Calculated properties

r²SCAN predicts that layered double perovskite La₂CuSnO₆ has a magnetic moment per atom of 0.00 μB per atom. r2SCAN+rVV10 predicts that zinc-blende gallium bismuthide has a minimum swap energy ΔE_swap over pairs of unlike atoms of 0.68 eV. HSE predicts that CrBrCl2 [C2/m] has a calculated bandgap of 3.33 eV. RPBE predicts that SrCu11 [I41/amd] (remark: relaxed again to a volume 8% larger than its try's) has a RPBE adsorption energy of C of 3.13 eV. r²SCAN gives rhombohedral Li₄CdO₃ (lithium cadmium oxide) [R3̄m] an electron Fröhlich coupling constant α of 2.16, a large-polaron binding energy Ep (electrons) of 157.2 meV, an electron large-polaron effective mass of 0.940 m₀, a hole Fröhlich coupling constant α of 3.97, a hole Fröhlich polaron binding energy E_pol of 300.5 meV and an electronic dielectric constant used for the polaron calculation of 3.42. r²SCAN gives rhombohedral intermetallic ZrNiZn₄ [R3m] a magnetic moment per atom of 0.00 μB per atom. r2SCAN, with faces that a learned potential relaxed and DFT didn't predicts that Zr3CoAs2 [Pnma] has a nanoparticle formation energy ΔEf at a size of 5 nm, using slab models relaxed only with a machine-learned interatomic potential of -0.716 eV per atom. r2SCAN+rVV10 predicts that monoclinic CsYI₄ (cesium yttrium iodide) [C2/c] has a heat of formation of -1.64 eV per atom. r2SCAN+rVV10 gives monoclinic Cs₂SnAs₂Se₉ [P2₁] a bulk elastic modulus of 15 GPa. the study of adsorption in BEEF-vdW (on RPBE's structures) gives the cubic intermetallic Fe₃In (111) surface [Pm3̄m] a Bayesian error estimate σ for the adsorption energy of oxygen (BEEF-vdW) of 0.27 eV. HSE06+D3 predicts that BiSb3S6 [P21/m] has a calculated bandgap of 1.60 eV. r2SCAN+rVV10 predicts that orthorhombic intermetallic Mg₅In₃ [Fmmm] has an elongation of the equilibrium morphology of 1.01, a flatness of the equilibrium crystal shape of 1.008, a Wulff-averaged surface energy of 0.68 J m⁻² and an E_f of a 5 nm nanoparticle of 0.008 eV per atom. r²SCAN gives the cubic intermetallic CaAu₅ (110) surface [F4̄3m] a surface formation energy of 0.85 J m⁻². r2SCAN+rVV10 predicts that rhombohedral Sr₇Nb₆O₂₁ (strontium niobium oxide) [R3̄] has a mean atomic volume of 13.2 Å^3/atom. Experimentally, Sr7Nb6O21 (R-3) has a volume of 13.20 Å³/atom (diffraction). r²SCAN predicts that cubic GaAl₃P₄ (gallium aluminum phosphide) [P4̄3m] has a mean atomic volume of 20.4 Å^3/atom. r²SCAN gives the (001) surface plane of monoclinic Cu₃In₃O₈ (copper indium oxide) [P2₁/c] an E_vac − E_VBM of 5.80 eV. r²SCAN predicts that Cu2ZnSiTe4 [I-4] has an electronic part of the relative permittivity at the r²SCAN level of 11.00. r²SCAN gives tetragonal intermetallic Fe₃Ni₄Ga [I4/mmm] a site magnetic moment (max.) of 3.03 μB, a volume magnetization μ0M of 1.43 T, a magnitude of the spin polarisation P at the Fermi energy of 40 % and an energy gain of the FM state over the most stable alternative spin configuration of 36 meV per magnetic atom. r²SCAN gives orthorhombic HfSeI [Pmmn] a bulk elastic modulus of 22 GPa. HSE gives cubic Li₁₃P₄N₁₀Br₃ [Fm3̄m] a heat of formation of -1.01 eV per atom. r²SCAN predicts that trigonal intermetallic Mn₂Ru₇ [P3̄m1] has a magnetic moment per atom of 0.40 μB per atom. r²SCAN predicts that the monoclinic Sc₅Te₄Se (312̄) surface [C2/m] has a surface formation energy of 0.46 J m⁻². r2SCAN+rVV10 gives rhombohedral InSn₄Te₅ (indium tin telluride) [R3̄m] a shear modulus G of 24 GPa and an E of 63 GPa. HSE predicts that trigonal tungsten hexaazide [P3̄] has a calculated bandgap of 2.73 eV. r²SCAN predicts that the (100) surface of SrWN3 [P21/c] has a surface formation energy of 1.32 J m⁻². r²SCAN predicts that the hexagonal intermetallic Lu₂CoAl₃ (213̄0) surface [P6₃/mmc] has a work function φ of 3.63 eV. r2SCAN+rVV10 predicts that CoScTe [F-43m] has a mean atomic volume of 18.0 Å^3/atom. DD-RSH-CAM predicts that chalcopyrite CuAlS2 [I-42d] has a bandgap calculated with the DD-RSH-CAM functional of 3.90 eV. Measurements on CuAlS2 (I-42d) find a band gap of 3.5 eV (chalcopyrite, direct). r2SCAN+U gives cubic Ca₃ScGaSi₃O₁₂ [Ia3̄] a bulk elastic modulus of 153 GPa. r²SCAN predicts that the (01-12) surface of Ba3O2Br [P-3m1] has a surface formation energy of 0.27 J m⁻². r²SCAN gives monoclinic Dy₃BiO₃ (dysprosium bismuth oxide) [C2/m] a mean atomic volume of 18.7 Å^3/atom. r²SCAN gives the (110) surface of InGa3As4 [I-42m] a surface formation energy of 0.67 J m⁻².